formula, symmetry, case, measured, method, remark, result
trigonal Ti3Zr3Ge2Si, P31m, "neutral titanium vacancy (VTi), 27 atoms/cell", -, DFT-r2SCAN, -, average outward displacement of the defect's nearest neighbors -0.016 Å; largest atomic shift in the host crystal 0.158 Å
hexagonal SnCo, P63/mmc, "(10-10) facet, film thickness 10.0 Å", "bulk SnCo (P6/mmm): band gap 0 eV (metallic, no gap)", DFT (LDA), -, computed VBM–CBM gap 0.00 eV
cubic Ni2Si, Fm-3m, "(111) facet, film thickness 15.2 Å", Ni2Si (Pnma): work function 4.9 eV, vdW-DF3-opt1, -, work function φ 4.74 eV
hexagonal Ga2NiHf6, P-62m, -, -, PET-OMat-S (machine-learned potential), -, C44 71.03 GPa; Poisson's ratio from the Hill-averaged bulk and shear moduli 0.307
monoclinic ordered Hf0.5Ti0.5Se2, C2/m, -, -, HSE06+D3(BJ), doubtful: it includes the strain energy of another functional's geometry, ΔHf -1.38 eV atom⁻¹
orthorhombic TaRb2CsS2Se2, Fmm2, -, -, DFT-PBEsol, -, electron band mass 1.07 m₀
monoclinic ordered In0.6Ga0.4As0.2Sb0.8, Cm, "(010) facet, film thickness 8.9 Å", -, r²SCAN+rVV10+SOC, doubtful: it includes the strain energy of another functional's geometry, surface formation energy 0.60 J m⁻²
orthorhombic Ni5Co, Cmmm, "substitutional gold on the nickel site (AuNi) (site 2 of 3), site fraction 1/30", -, GAM, doubtful: it includes the strain energy of another functional's geometry, substitution energy E_sub 0.89 eV
orthorhombic ordered Sn0.125Si0.375Ge0.5, Fmm2, "neutral tin on the germanium site (SnGe) (site 4 of 4), 32 atoms/cell", -, DD-RSH-CAM, -, computed largest Eg near the Fermi energy 0.813 eV; computed highest occupied to lowest unoccupied eigenvalue gap 0.813 eV
MoNi2Si3, R3m, "Nb substituting for Mo, 1 in 4", -, HSE12, -, density of states N(E) averaged over approximately EF ± 0.4 eV 0.230 states/eV per atom
orthorhombic NiCoMn2Ba2P4, C222, -, -, DFT-PBEsol, -, density of states N(E) averaged over approximately EF ± 0.4 eV 0.547 states/eV per atom; Voigt–Reuss–Hill shear modulus 62.02 GPa; aggregate Young's modulus Y (VRH) 153.3 GPa; Γ-point frequency of the computational cell's topmost phonon branch 423.6 1/cm; formation energy referenced to the I-4m2 phases of BaMnCoP2 and BaMnNiP2 -7.135 meV atom⁻¹; Poisson's ratio from the Hill-averaged bulk and shear moduli 0.236
monoclinic Ru2Y3Ge4, C2/m, "(010) facet, film thickness 4.3 Å", -, DFT-HSE06, -, work function φ 3.99 eV